Simulation summary

We ran r2SCAN on ScSbS3 [Pnma, orthorhombic] and found that its ρ is 3.92 g/cm^3, its energy relative to competing phases is 48 meV atom⁻¹ and its E_coh per atom is 4.29 eV/atom. We ran r2SCAN on NaNbN2 [P2/c, monoclinic] and found that its ρ is 4.92 g/cm^3 and its E_coh per atom is 5.27 eV/atom. When CaSnO3 [R-3, rhombohedral] is calculated with r2SCAN+rVV10, the calculated bandgap is 3.79 eV. As measured, it has a band gap of 4.4 eV (powder, optical absorption). When YBi2O3Cl3 [C2/m] is calculated with r2SCAN+D4, the ρ is 6.62 g/cm^3. We ran r2SCAN on LiTh2Ru3 [R-3m, rhombohedral] and found that its ΔHf is -0.18 eV/atom. When In3SBr7 [P3m1, trigonal] is calculated with r2SCAN+rVV10, the ρ is 4.86 g/cm^3, the energy relative to competing phases is 12 meV atom⁻¹ and the E_coh per atom is 2.90 eV/atom. We ran r2SCAN+rVV10 with independent particles and HSE06's gap on HgIn2Se2 [P-6m2, hexagonal] and found that its ion-clamped dielectric constant within the independent-particle approximation (IPA) is 7.75, its spread in the absorption edge across light polarizations is 1.20 eV, its theoretical maximum solar cell efficiency for a film 500 nm thick is 28.4 % and its optical absorption coefficient α at 589 nm is 2.79 per μm. We ran PBEsol on rock-salt InAs [Fm-3m, cubic] and found that its clean-limit coherence length is 96 nm, its λep⟨(ħω)²⟩ is 141 meV², its superconducting gap anisotropy on the Fermi surface is 53 %, its intrinsic London penetration depth is 38 nm and its ω_log is 10.5 meV. When TlSeCl [P2] is calculated with r2SCAN+rVV10, the shear modulus G is 8.6 GPa and the tensile modulus is 22.3 GPa. When K3BaBiTe [P-6m2, hexagonal] is calculated with r2SCAN+rVV10, the ΔHf is -1.04 eV/atom. When Cs2NaTaO4 [P21/m, monoclinic] is calculated with r2SCAN, the ΔHf is -2.46 eV/atom. We ran r2SCAN on LaBeC5 [Amm2, orthorhombic] and found that its ρ is 4.26 g/cm^3, its E_coh per atom is 6.53 eV/atom and its total DOS at the Fermi energy is 0.238 per eV per atom. When La2SnS5 [Pbam, orthorhombic] is calculated with HSE06, the calculated minimum direct energy gap is 0.73 eV. We ran r2SCAN+rVV10 on PbSc2Br4Cl4 [C2/m, monoclinic] and found that its total (electronic + ionic) dielectric constant is 11.2. When Zn4SI6 [F-43m, cubic] is calculated with r2SCAN+rVV10, the ΔHf is -0.67 eV/atom. When Ca2TiO4 [Pbca, orthorhombic] is calculated with PBEsol, of the electrons alone, at long wavelengths, the optical index n is 2.239 and the birefringence magnitude is 0.076. We ran r2SCAN on BaSmO(BO3) [P-6m2, hexagonal] and found that its volume per atom is 14.9 Å³ per atom. When InTe2 [P-3m1, trigonal] is calculated with r2SCAN, the ρ is 6.68 g/cm^3, the energy relative to competing phases is 152 meV atom⁻¹, the E_coh per atom is 2.54 eV/atom and the total DOS at the Fermi energy is 0.56 per eV per atom. We ran r2SCAN on Zr2RhCu [Fm-3m, cubic] and found that its volume per atom is 17.5 Å³ per atom. When Dy5S7 [C2/m, monoclinic] is calculated with r2SCAN, the volume per atom is 22.7 Å³ per atom. We ran r2SCAN+rVV10 on K2HgSnTe4 [I-42m, tetragonal] and found that its calculated minimum direct energy gap is 0.95 eV. When Y2Mo3Sn4 [P21/c] (wavelength: 190, thickness: 10) is calculated with r2SCAN, the CIELAB yellow-blue coordinate b* is 2, the C* value in CIELAB colour space is 2, the solar absorptivity of a planar surface is 49 %, the luminous transmittance in daylight (10 nm film) is 24 %, the spectral width of the hyperbolic region is 0.00 eV and the polarised reflectance contrast ΔR at 190 nm is 5 points. When Bi2InSe4I [R3m, rhombohedral] is calculated with r2SCAN+rVV10, the ρ is 6.79 g/cm^3, the energy relative to competing phases is 17 meV atom⁻¹ and the E_coh per atom is 3.02 eV/atom. We ran PBEsol on LuRh2Sn [I4/mmm, tetragonal] and found that its volume per atom is 17.0 Å³ per atom.